| crystal | symmetry | system | method | remark | result | experimental value |
|---|---|---|---|---|---|---|
| rhombohedral RbIBr6 | R-3m, #166 | - | DFT (PBEsol) | doubtful: two programs disagree under PBEsol | reflectance R at λ = 589 nm 63.57 %; Im(ñ) at 589 nm 2.765 | - |
| cubic Mn3Ir | Pm-3m, #221 | - | HSE06 hybrid DFT | - | DOS near EF (about ±0.2 eV) 0.302 states/eV per atom; spin polarization around the Fermi energy -38.86 %; highest spin moment of any atom 4.211 Bohr magnetons | ordered moment 2.6 μB (L12 (AuCu3 type), for Mn) |
| CoPdNi3 | Imm2 | +2.4% uniaxial strain along [001], other dimensions held | DFT (PBEsol) | - | calculated band-gap energy 0.00 eV | - |
| LiAgIn2Se4 | I-4 | - | r²SCAN+D3(BJ) | - | cell volume per atom 26.7 Å³ per atom | - |
| monoclinic Pt2S2SeTe | P21/m, #11 | - | DFT (PBEsol) | - | DOS near EF (about ±0.4 eV) 0.285 states/eV per atom | - |
| hexagonal cesium manganese tribromide | P63/mmc, #194 | - | PBEsol+U | not the ground state | cell volume per atom 32.3 Å³ per atom | volume 32.76 Å³/atom (diffraction) |
| orthorhombic Ni2Ag6In | Immm, #71 | - | DFT-LDA | doubtful: it includes the strain energy of another functional's geometry | ΔEf 0.14 eV per atom | - |
| Cd2OTe | I-42d | +1.5% biaxial strain in the (100) plane | HSE06 hybrid DFT | - | calculated Eg^dir 0.596 eV | - |
| orthorhombic WRh | Amm2, #38 | - | DFT (PBEsol) | - | cell volume per atom 14.6 Å³ per atom | - |
| orthorhombic Ta3W2Mo | Cmmm, #65 | +1% biaxial strain in the (100) plane | PET-MAD-S 1.6 (machine-learned potential) | - | cell volume per atom 17.0 Å³ per atom | - |
| rhombohedral MnAl2SnO6 | R3, #146 | - | HISS | - | cell volume per atom 9.8 Å³ per atom | - |
| orthorhombic InBSbAs | Pmm2, #25 | - | r2SCAN meta-GGA | - | DOS near EF (about ±0.4 eV) 0.150 states/eV per atom | - |
| tetragonal BaNiPdP4 | I-4m2, #119 | -1.5% uniaxial strain along [100] | MS0 | - | calculated band-gap energy 0.00 eV | - |
| K4AuI2Cl | P2/m | - | r2SCAN meta-GGA | - | energy relative to the P-1 ordering -7.511 meV per atom | - |
| hexagonal LaZnAl | P63mc, #186 | - | HSE06 hybrid DFT | - | DOS near EF (about ±0.2 eV) 0.104 states/eV per atom | - |
| cubic yttrium monosulphide | F-43m, #216 | - | r2SCAN meta-GGA | - | theoretical density 3.521 g cm⁻³; mean nearest-neighbour distance 2.646 angstrom; lattice parameter along the a axis 6.111 angstrom; minimum distance from Y to any other atom 2.646 angstrom | YS (Fm-3m): density 4.83 g/cm³ |